DFT results

dibarium nitride (space group R3̄m, #166) (+1% (0001) biaxial strain) was studied in optB88-vdW, where its V/N equals 34 Å³/atom. In the lab, unstrained Ba2N (R-3m) shows a volume of 35.03 Å³/atom (293 K, diffraction).
Within LDA, ordered Na₀.₇₅Li₁.₂₅O (space group P4̄3m, #215) (remark: doubtful: the cell and its end members may not have kept one structure) is found to have a formation energy referenced to the Fm3̄m phases of Li₂O and Na₂O of 114.6 meV atom⁻¹.